Q: What does AK13 give for MgTl2SnS4 in No. 121?
A: The average ε∞ is 5.172 and the static refractive index n(0) averaged over directions is 2.274.

Task: estimate the r²SCAN result for ScAgSe2 in No. 12.
Answer: mean atomic volume 23.7 Å3/atom

Q: What does HSE06 give for AuCd5 in No. 189 (remark: without LO-TO splitting)?
A: The highest-frequency Γ mode without LO–TO splitting is 150 cm-1.

Q: What does HSE06 give for LaYCuZn in P4mm?
A: The calculated Eg is 0.00 eV.

Task: estimate the GGA-PBEsol result for ScIn2AlN4 in Cmmm (-3% uniaxial strain along [001]).
Answer: E_strain 11.16 meV per atom and uniaxial tensile stress (negative in compression) -10.78 GPa

Q: What does SCAN+rVV10 give for TaNiSi4 in No. 166?
A: The mean atomic volume is 14.5 Å3/atom.

Task: estimate the GGA-PBEsol result for Ba2HgO3 in No. 166.
Answer: hole effective mass mh* harmonically averaged over directions 1.576 m_e, VRH shear modulus G 12.05 GPa, E_VRH 33.95 GPa, elastic tensor component C11 78.80 GPa and elastic tensor component C12 44.19 GPa

Task: estimate the HISS result for Sr3GeO in No. 74.
Answer: mean atomic volume 25.5 Å3/atom
Experimentally, Sr3GeO (Pnma) has a volume of 25.73 Å³/atom (diffraction).

Task: estimate the r²SCAN result for TaNiTi2 in No. 123.
Answer: mean atomic volume 15.5 Å3/atom

Task: estimate the PBEsol+D3(BJ) result for Li2CaSe2 in No. 164.
Answer: hole effective mass mh* harmonically averaged over directions 0.476 m_e

Task: estimate the r²SCAN result for Hg3PClI2 in No. 6.
Answer: mean distance between the phosphorus site and the 4 closest atoms 2.450 Å

Task: estimate the GGA-PBEsol result for CsBi2F7 in Cmmm (at 7.5 GPa).
Answer: mean atomic volume 17.4 Å3/atom

Q: What does HSE06 give for TlPF6 in No. 166?
A: The calculated minimum direct energy gap is 7.414 eV.

Task: estimate the HSE06+BSE result for HfTi2GeO8 in No. 10.
Answer: lowest direct exciton binding energy 0.411 eV and refractive index at 589 nm including excitonic effects 2.367

Q: What does PET-OMat-S (machine-learned potential) give for ScInGa2N4 in P3m1?
A: The formation energy from the elements is -0.61 eV/atom.

Task: estimate the HSE06 result for Ba2SiO4 in No. 11.
Answer: mean atomic volume 18.1 Å3/atom
As measured, Ba2SiO4 (Pnma) has a volume of 15.84 Å³/atom (diffraction).

Q: What does GGA-PBEsol give for V2NiCu in P4/mmm?
A: The mean atomic volume is 11.8 Å3/atom.

Q: What does PBEsol0+SOC give for Pb3SnS4 in No. 166 (4 GPa)?
A: The mean atomic volume is 23.5 Å3/atom.

Task: estimate the HISS result for NbAuAl in No. 107 (remark: doubtful: it includes the strain energy of another functional's geometry).
Answer: energy per atom referenced to the P63/mmc structure -22.38 meV per atom

Task: estimate the GGA-PBEsol result for 10H-SiC in P3m1 (at 16 GPa).
Answer: static εr 10.3
In experiments on SiC (α, P63mc) at ambient pressure, the static permittivity is 9.7 (298 K).

Q: What does r²SCAN+rVV10+SOC give for MgSnSSe in C2/m?
A: The formation energy from the elements is -0.97 eV/atom.

Q: What does SevenNet-0 (machine-learned potential) give for ReAlSn in I4mm (remark: without LO-TO splitting)?
A: The highest-frequency Γ mode without LO–TO splitting is 290 cm-1.

Q: What does r²SCAN give for tetragonal WO3 in No. 130 (under biaxial strain of -1% in the (001) plane) (remark: doubtful)?
A: The minimum first-shell distance around O is 1.737 Å.

Task: estimate the PET-OMAD-S (machine-learned potential) result for SiSe in Cmc21 (remark: doubtful: it includes the strain energy of another functional's geometry).
Answer: formation energy from the elements -0.29 eV/atom

Q: What does PET-OMat-S (machine-learned potential) give for Al4N2PAs in P3m1?
A: The lowest optical phonon frequency at Γ (imaginary shown as negative) is 75.55 cm-1.

Q: What does PET-OMat-S (machine-learned potential) give for ThCr2Si2-type SrCo2Si2?
A: The mean atomic volume is 16.7 Å3/atom.

Q: What does HSE06 give for NiZnGa in No. 131?
A: The formation energy from the elements is -0.31 eV/atom.

Task: estimate the r²SCAN result for CoB in Pnma (+1.5% shear strain between [001] and [010]) (remark: without LO-TO splitting).
Answer: highest-frequency Γ mode without LO–TO splitting 738 cm-1

Task: estimate the rev-vdW-DF2 result for Ge2In2STe4 in No. 164.
Answer: mean atomic volume 28.0 Å3/atom

Q: What does GGA-PBEsol give for Cs2GaF5 in No. 123?
A: The formation energy from the elements is -2.82 eV/atom.

Task: estimate the GGA-PBEsol result for ZrSi3C4 in P-4m2 (remark: doubtful).
Answer: static εr 15.7

Task: estimate the GGA-PBEsol result for ZrTaRu2 in No. 123.
Answer: formation energy from the elements -0.46 eV/atom